First-principles data

- orthorhombic Ag6InSn in Pmm2, +1% biaxial strain in the (100) plane: PBE V/N 20 Å3/atom
- Ga4AlP4As in Imm2, +0.8% biaxial strain in the (001) plane: PET-OMat-S (machine-learned potential) V/N 22 Å3/atom
- tetragonal CoNiAl in I4mm: SevenNet-l3i5 (machine-learned potential) (remark: doubtful: it relaxed to a cell whose proportions differ from the given one's by over 8%) elastic modulus C44 101.0 GPa
- rhombohedral Ni4AuCuSn2 in R-3m, +3% biaxial strain in the (0001) plane: PET-OMat-S (machine-learned potential) strain-induced change in total energy 19.61 meV atom⁻¹, average in-plane stress (σ_xx + σ_yy)/2 (tensile > 0) 7.162 GPa
- orthorhombic stannous fluoride: SevenNet-l3i5 (machine-learned potential) V/N 19 Å3/atom [measured: volume = 18.11 Å³/atom (diffraction)]
- δ′-NbN in P63/mmc, +3% uniaxial strain along [0001]: PBEsol electronic DOS in a window of about ±0.2 eV centered on the Fermi energy 0.194 states/eV per atom, ⟨v_F⟩ 4.161 10⁵ m/s, strain-induced change in total energy 16.15 meV atom⁻¹, uniaxial tensile stress (negative in compression) 16.81 GPa
- trigonal ordered MoSe0.25Te1.75 in P3m1: r²SCAN calculated band gap 0.5 eV
- orthorhombic Ag5PS4I2 in Amm2: PBE hole eff. mass (directional harmonic avg.) 0.921 mₑ
- GaAlNAs in P3m1: SevenNet-0 (machine-learned potential) V/N 17 Å3/atom
- HgGeSe2, 2D form: HSE06 (remark: doubtful: the step to a band edge, which was taken from another method's bands, may not hold here) calculated band gap 0.5 eV
- trigonal Zn3SSe2 in P-3m1: LDA (remark: doubtful) electronic DOS in a window of about ±0.2 eV centered on the Fermi energy 0.309 states/eV per atom
- MoCrTe6 in Fm-3m: PET-OMat-S (machine-learned potential) formation energy per atom 0.4 eV/atom